Calculated properties

With DFT-HSE06, we obtain for Mo1 Ta3 [P4/nmm] a theoretical bandgap energy of 0.00 eV. Calculations on Ge substituting for C (Ge_{C}) (next to 4 Si) in C5 Si3 Ti2 [Imm2] (substitution level 1/25) with DFT-HSE06 yield a theoretical widest DOS gap near the Fermi level EF of 0.876 eV and a theoretical energy gap between occupied and unoccupied states of 0.876 eV. Calculations on Al3 Ga1 La3 [Imm2] with DFT-r2SCAN yield an aggregate shear-wave velocity VS of 2.476 km s⁻¹ and a Debye temperature derived from elastic moduli of 270.6 K. With DFT-r2SCAN, we obtain for Co substituting for vanadium (Co_{V}) in O8 V2 Zn3 [Cmce] (substitution level 1/4) a total magnetic moment per cell of 4 μ_B and a maximum local spin moment of 2.455 μ_B. With DFT-PBEsol, we obtain for a neutral native O interstitial (Oᵢ) in Li1 O2 V1 [I4₁/amd] (32-atom supercell, referenced to the pure elements) (remark: doubtful: two programs disagree under PBEsol) a formation energy of 1.87 eV. Calculations on Mo substituting for Ga (Mo_{Ga}) (site 2 of 2) in γ-GaSe (substitution level 1/14) with r²SCAN+D3(BJ) yield a total magnetic moment per cell of 3 μ_B and a maximum local spin moment of 2.042 μ_B. As measured, Cs1 F7 H1 I1 (P-1) has a volume of 16.32 Å³/atom (120 K, diffraction). Calculations on Cs1 F7 H1 I1 [P1̄] with PET-MAD-S 1.6 (machine-learned potential) yield an average volume per atom of 16.4 A^3/atom. With DFT-r2SCAN, we obtain for Ag2 Si1 Te3(010) [Cc] (thickness t = 13.3 Å) a theoretical direct band gap of 1.118 eV. With DFT-r2SCAN, we obtain for WPt2Si3 [Pmc21] a ΔHf of -0.55 eV per atom. Calculations on Si substituting for Ga (Si_{Ga}) (site 2 of 2) in Al5 Ga4 Zn1 [P1̄] (substitution level 1/20) with DFT-HSE06 yield a substitution energy E_sub of 0.60 eV. Calculations on Br substituting for O (Br_{O}) (site 1 of 4) in O10 Sr4 Ti3 [I4/mmm] (with 5% bromine) with DFT-r2SCAN (remark: doubtful: the moment doesn't fit the electron count, so bands are partly filled on this k-mesh) yield a total magnetic moment per cell of 0.750 μ_B and a maximum local spin moment of 0.114 μ_B. Calculations on a neutral vacant Ru site (Vac_{Ru}) in O6 Ru1 Sr2 Ti1 [Fm3̄m] (40-atom supercell, referenced to the pure elements) with DFT-r2SCAN yield a formation energy of 5.56 eV. With ωB97X, we obtain for a neutral Br vacancy in Ba2AuO2Br [R-3m] (24-atom cell) (remark: doubtful: the run may have ended in a false, metastable or unconverged electronic or spin state) a theoretical widest DOS gap near the Fermi level EF of 3.287 eV, a theoretical energy gap between occupied and unoccupied states of 1.942 eV and a maximum local spin moment of 0.017 μ_B. Calculations on a neutral vacant Sr site (Vac_{Sr}) (site 1 of 4) in Ir1 Rh1 Sr6 [Amm2] (24-atom supercell) with mTASK yield a DOS near EF (about ±0.4 eV) of 0.532 states/eV per atom. With DFT-PBEsol, we obtain for Cu1 Ni2 Ti1(100) [Pmmn] (thickness t = 8.3 Å) a theoretical bandgap energy of 0.00 eV. Calculations on Al3 Ca3 Ge2 Zn1 [P31m] with DFT-r2SCAN yield a DOS near EF (about ±0.4 eV) of 0.290 states/eV per atom.